First-principles data

compound, symmetry, lab value, theory, remark, result
Gd2O3, Ia-3, formation enthalpy = -1826.9 kJ/mol (298.15 K), r2SCANh, -, formation energy -3.73 eV/atom
barium hexaboride, "Pm-3m, cubic", Young's modulus = 385 GPa (CaB6 type), LAK, -, orientation-averaged shear modulus G 138 GPa; polycrystalline Young's modulus E 316 GPa; Poisson's ratio of a randomly oriented polycrystal 0.145; C11 392 GPa; C12 26.2 GPa; C13 26.2 GPa
Ba2YInTe5, Cmc21, "volume = 35.49 Å³/atom (153 K, diffraction)", HSE06, -, average volume per atom 36.8 Å³/atom
iron phosphorus trisulfide, "C2/m, monoclinic", "a = 5.94, b = 10.26 Å (on the paper's own axes)", AM05, it relaxed far from the starting structure, lattice parameter a 5.809 angstrom; b 10.093 angstrom; c-axis lattice parameter 10.350 angstrom; angle β between lattice vectors a and c 101.69 deg
spinel zinc thiochromite, -, -, PBE+U, -, calculated min. direct gap 1.36 eV
potassium hexaboride, "Pm-3m, cubic", -, HSE06+D3, -, formation energy -0.01 eV/atom
cesium antimony bromide, "P-3m1, trigonal", "a = 7.896, c = 9.699 Å (trigonal layered halide perovskite, synchrotron powder XRD)", r2SCAN+rVV10, -, lattice parameter a 7.829 angstrom; c-axis lattice parameter 9.668 angstrom
half-Heusler titanium nickel tin, -, -, vdW-DF3-opt2, -, calculated band gap 0.45 eV
Br2CuO2Sr2, "I4/mmm, tetragonal", "a = 3.991, c = 17.136 Å (single crystal, single-crystal X-ray diffraction)", HSEsol, -, lattice parameter a 3.938 angstrom; c-axis lattice parameter 17.615 angstrom
CaN2Zn2, "P-3m1, trigonal", -, PBEsol, -, formation energy -0.50 eV/atom
hydrogen trititanate, "C2/m, monoclinic", "volume = 11.31 Å³/atom (300 K, diffraction)", r2SCAN, -, average volume per atom 11.9 Å³/atom
CsCl-type TlBr, Pm-3m, "shear modulus = 8.8 GPa, Young's modulus = 23 GPa, Poisson's ratio = 0.32, C11 = 37.8 GPa (cubic, single crystal, 293 K), C12 = 14.8 GPa (cubic, single crystal, 298 K)", PBE, -, orientation-averaged shear modulus G 7.49 GPa; polycrystalline Young's modulus E 20.0 GPa; Poisson's ratio of a randomly oriented polycrystal 0.332; C11 35.8 GPa; C12 11.8 GPa; C13 11.8 GPa